DFT results

1. calcium cobalt nickel germanide (Ca2CoNi2Ge2) [No. 51]: DFT (PBE) E_f -0.4 eV per atom
2. gallium aluminum arsenide (Ga2AlAs3) [No. 156]: PBE+D3 E_f -0.4 eV per atom
3. ZrPCl [No. 156]: PET-OMat-S+D3(BJ) (machine-learned potential) E_f -1.2 eV per atom
4. ordered Sn0.75Si0.25O2 [No. 10]: MACE-MPA-0 (machine-learned potential) E_f -2.0 eV per atom
5. strontium silicide (SrSi) [No. 63]: DFT (PBE) (remark: doubtful: it includes the strain energy of another functional's geometry) E_f -0.5 eV per atom; vs measured: formation enthalpy -103.4 kJ/mol (powder, 298 K, Knudsen effusion mass spectrometry and weight loss)
6. magnesium yttrium arsenide (Mg3Y2As4) [No. 215]: DFT-LDA E_f -0.8 eV per atom
7. AuSbF4 [No. 65]: rev-vdW-DF2 E_f -1.5 eV per atom
8. zinc oxide (ZnO) [No. 216]: SevenNet-l3i5 (machine-learned potential) E_f -1.4 eV per atom; vs measured: ZnO (zincite, P63mc): formation enthalpy -348 kJ/mol, or -1.803 eV/atom (298 K)
9. Co2Pd intermetallic [No. 123]: DFT (PBEsol) E_f 0.8 eV per atom
10. TiTaNbAl9 intermetallic [No. 42]: DFT (PBE) E_f -0.4 eV per atom
11. RuCoNi2Si8 [P2/m]: DFT (PBEsol) (remark: doubtful: it includes the strain energy of another functional's geometry) E_f -0.5 eV per atom
12. iridium platinum nickel silicide (IrPtNi2Si4) [No. 6]: DFT (PBEsol) E_f -0.7 eV per atom